Calculated properties

HSE06@PBE predicts that ZnCd3Se2Te2 (space group Cm) (-2% uniaxial strain along [001]) has a computed bandgap of 1.26 eV. PBEsol predicts that TiZrSnBaO6 (space group F-43m) has a computed bandgap of 2.20 eV. HSE06 gives zinc-blende ZnTe a computed bandgap of 1.74 eV. Experiment gives it a band gap of 2.3 eV (bulk). mBJ gives Ti2HfPb3O9 (space group Cmmm) a computed bandgap of 2.73 eV. PBE+D3(BJ) predicts that Al8Te4Se3S (space group P3m1) (-3.6% biaxial strain in the (0001) plane, other dimensions held) has a computed bandgap of 0.38 eV. PBEsol predicts that NbTa3Se16I2 (space group F222) has a computed bandgap of 0.22 eV. PBEsol predicts that La2Au4CdGe (space group R-3m) (+2.4% biaxial strain in the (10-10) plane, other dimensions held) has a computed bandgap of 0.00 eV. PBE+D3(BJ) gives 1T'-TaTe2 (space group C2/m) (+2% uniaxial strain along [100], other dimensions held) a computed bandgap of 0.00 eV. When unstrained TaTe2 (C2/m) is measured, the band gap is 0 eV (metallic, no gap). PBE+U predicts that BaSrTi2O6 (space group Amm2) (+4.5% biaxial strain in the (001) plane, other dimensions held) has a computed bandgap of 2.46 eV. Experiment gives Ba0.5Sr0.5TiO3 (alloy, Pm-3m) an optical gap of 3.96 eV (film). r²SCAN gives RuIrAg2Al5 (space group Pmm2) a computed bandgap of 0.00 eV. SCAN gives TiSi5C6 (space group P3m1) a computed bandgap of 1.14 eV. PBE predicts that Ge2STe (space group Cm) has a computed bandgap of 0.33 eV.